Computed values

With DFT (PBEsol), we obtain for SrCaPtCu (F-43m) (on the lattice of SrCaPtAu) a density of states within about 0.2 eV of the Fermi energy of 0.531 states/eV per atom, an average Fermi velocity of 5.934 10⁵ m/s, an unscreened plasma energy averaged over polarisation directions of 4.980 eV and an orientationally averaged ρλ figure of merit of 13.52 10⁻¹⁶ Ω m².
Calculations on Sn4SiGe3 (P3m1, #156) with DFT (PBEsol) yield a density of states within about 0.2 eV of the Fermi energy of 0.037 states/eV per atom.
With r2SCAN meta-GGA, we obtain for In2B3As2Sb3 (R3m) a density of states within about 0.2 eV of the Fermi energy of 0.172 states/eV per atom.
Calculations on AuAsTe (Cm, #8) with DFT-LDA yield a density of states within about 0.2 eV of the Fermi energy of 0.346 states/eV per atom.
Calculations on Hf2PtNi (Amm2, #38) with DFT (PBEsol) yield a density of states within about 0.2 eV of the Fermi energy of 0.596 states/eV per atom, an average Fermi velocity of 3.585 10⁵ m/s, a Voigt–Reuss–Hill shear modulus of 51.11 GPa, a VRH Young's modulus of 140.0 GPa, an unscreened plasma energy averaged over polarisation directions of 3.923 eV and an orientationally averaged ρλ figure of merit of 14.59 10⁻¹⁶ Ω m².
Calculations on TiSe (P-6m2) with GFN1-xTB (tight binding) yield a density of states within about 0.2 eV of the Fermi energy of 3.729 states/eV per atom and an average Fermi velocity of 0.488 10⁵ m/s.
Calculations on IrPt2Ag (Pmmm, #47) with PBEsol+SOC yield a density of states within about 0.2 eV of the Fermi energy of 1.125 states/eV per atom.
As measured, unstrained Ni3Co (alloy, Fm-3m) has an ordered moment of 1.9 μB (for Co, neutron diffuse scattering). With r2SCAN+rVV10, we obtain for L12 Ni3Co (Pm-3m, #221) (+2.4% biaxial strain in the (001) plane, other dimensions held) (remark: doubtful: the cells may be in different spin or electronic states, so their differences needn't come from the stated change) a density of states within about 0.2 eV of the Fermi energy of 1.139 states/eV per atom, an average Fermi velocity of 2.759 10⁵ m/s, an electron spin polarization in an energy window around E_F of -76.10 %, a maximum local spin moment of 2.077 μB, an E_strain of 15.04 meV/atom and a half-trace of the in-plane stress tensor (compression negative) of 8.329 GPa.
Calculations on Rh4Pt (I4/m, #87) with r2SCAN+rVV10 yield a density of states within about 0.2 eV of the Fermi energy of 1.358 states/eV per atom.
With TM, we obtain for HP-LaPdSn (+3% uniaxial strain along [11-20]) a density of states within about 0.2 eV of the Fermi energy of 0.298 states/eV per atom.
Calculations on AlB3P2As2 (P3m1, #156) (+1% biaxial strain in the (0001) plane) with WC+SOC yield a density of states within about 0.2 eV of the Fermi energy of 0.119 states/eV per atom.
With DFT (PBEsol), we obtain for Al4N2PAs (P3m1) (on the lattice of Ga4N2PAs) a density of states within about 0.2 eV of the Fermi energy of 0.074 states/eV per atom.
With r2SCAN meta-GGA, we obtain for Ca4Pd4LiZn (C2/m, #12) a density of states within about 0.2 eV of the Fermi energy of 0.408 states/eV per atom.
With HSE06 hybrid DFT, we obtain for CaPd2Sn (R-3m, #166) a density of states within about 0.2 eV of the Fermi energy of 0.397 states/eV per atom, an average Fermi velocity of 8.518 10⁵ m/s, a Voigt–Reuss–Hill shear modulus of 30.43 GPa, a VRH Young's modulus of 76.44 GPa, a single-crystal elastic constant C11 of 157.9 GPa and a single-crystal elastic constant C12 of 72.15 GPa.
Calculations on NbTa2C2 (R-3m) (on the lattice of NbV2C2) with DFT-LDA yield a density of states within about 0.2 eV of the Fermi energy of 0.305 states/eV per atom.
Calculations on Nb2CN (Cmc21) with BLYP yield a density of states within about 0.2 eV of the Fermi energy of 0.575 states/eV per atom.
Calculations on TiTaNbIr (F-43m, #216) with HSE06 hybrid DFT yield a density of states within about 0.2 eV of the Fermi energy of 0.662 states/eV per atom and an average Fermi velocity of 4.229 10⁵ m/s.
With DFT (PBEsol), we obtain for SrMg4Sc (F-43m) a density of states within about 0.2 eV of the Fermi energy of 0.875 states/eV per atom, a Voigt–Reuss–Hill shear modulus of 19.13 GPa, a VRH Young's modulus of 48.67 GPa, a single-crystal elastic constant C11 of 52.18 GPa, a single-crystal elastic constant C12 of 27.27 GPa and a single-crystal elastic constant C44 of 25.51 GPa.
Calculations on InAg2Sb (Pmmm) with OFR2 (remark: doubtful: it relaxed to a cell whose proportions differ from the given one's by over 8%) yield a density of states within about 0.2 eV of the Fermi energy of 0.405 states/eV per atom and an average Fermi velocity of 8.704 10⁵ m/s.
Calculations on CsCl-type RhGa with MS2 yield a density of states within about 0.2 eV of the Fermi energy of 0.358 states/eV per atom and an average Fermi velocity of 4.985 10⁵ m/s.
Calculations on V2Al (Cmcm) with DFT (PBEsol) yield a density of states within about 0.2 eV of the Fermi energy of 0.896 states/eV per atom, a Voigt–Reuss–Hill shear modulus of 64.46 GPa, a VRH Young's modulus of 171.2 GPa, an unscreened plasma energy averaged over polarisation directions of 3.006 eV, an orientationally averaged ρλ figure of merit of 13.09 10⁻¹⁶ Ω m² and a polycrystalline Poisson's ratio ν (Hill average) of 0.328.
With DFT (PBEsol), we obtain for HfTiGe2Si2 (C2, #5) a density of states within about 0.2 eV of the Fermi energy of 0.340 states/eV per atom, a Voigt–Reuss–Hill shear modulus of 98.97 GPa, a VRH Young's modulus of 239.2 GPa, an unscreened plasma energy averaged over polarisation directions of 5.300 eV, an orientationally averaged ρλ figure of merit of 12.67 10⁻¹⁶ Ω m² and a polycrystalline Poisson's ratio ν (Hill average) of 0.208.
With MS1, we obtain for Ti6MoSn (Pm-3, #200) a density of states within about 0.2 eV of the Fermi energy of 1.763 states/eV per atom.
Calculations on HfTi2Zn3 (P-3m1) with rev-vdW-DF2 yield a density of states within about 0.2 eV of the Fermi energy of 0.390 states/eV per atom.